Computed values

Q: What does PET-OMat-S (machine-learned potential) give for Co$_2$Cu (I4/mcm, no. 140) (at 6 GPa)?
A: The volume is 11.4 Å³ per atom.

Q: What does LAK give for α-dilithium oxide (+2% biaxial strain in (111), no Poisson relaxation)?
A: The strain energy is 1.529 meV/atom and the average in-plane normal stress (+ tensile, − compressive) is 3.562 GPa.

Q: What does DFT (PBE) give for Mn4HgO8 (C2/m)?
A: The magnetic moment is 0.00 μB per atom.

Task: estimate the DFT (PBEsol) result for MnVNP (Cc, no. 9) (under biaxial strain of +1.6% in the (001) plane) (remark: doubtful: the average over energy may be far from the value at the Fermi level itself, and can even change the other way).
Answer: mean density of states in a window of roughly ±0.4 eV centred on E$_F$ 0.795 states/eV per atom

Q: What does r2SCAN meta-GGA give for ZrTaTi$_6$Si$_8$ (Pmm2, no. 25)?
A: The mean density of states in a window of roughly ±0.4 eV centred on E$_F$ is 0.546 states/eV per atom.

Q: What does DFT (PBEsol) give for ErVC2 (R-3m) (on the lattice of ErNbC2)?
A: The magnetic moment is 0.68 μB per atom.

Q: What does GW (G0W0 from PBE) give for BN (P-6m2) (+1.5% biaxial strain in the (0001) plane)?
A: The computed E$_g$^dir is 5.957 eV.
In experiments on BN (hexagonal (layered), P63/mmc), the smallest direct gap is 6.42 eV (film, 300 K, photocurrent excitation spectroscopy).

Task: estimate the AM05 result for Al$_3$As$_2$Sb (I$\bar{4}$m2, no. 119) (under uniaxial strain of -0.75% in the [001] direction) (remark: doubtful).
Answer: average electron effective mass 0.34 m₀

Q: What does PBE0@PBE give for lead(II) hydride (Pnma, no. 62)?
A: The computed E$_{gap}$ is 1.95 eV.

Q: What does DFT (PBEsol) give for In2Ga3Al3N8 (Pm) (-2% biaxial strain in the (001) plane)?
A: The volume is 11.6 Å³ per atom.

Q: What does DFT-LDA give for MgO2 (Pa-3) (+1% biaxial strain in the (110) plane)?
A: The volume is 9.2 Å³ per atom.

Q: What does DFT (PBEsol) give for NbHf3O8 (C222) (+0.8% uniaxial strain along [100])?
A: The lattice parameter a is 5.673 Å, the length of lattice vector b is 10.27 Å, the lattice constant c is 5.593 Å, the density ρ is 7.710 g/cm^3, the average nearest-neighbour interatomic distance is 2.039 Å and the shortest Hf–neighbor distance in the first coordination shell is 2.046 Å.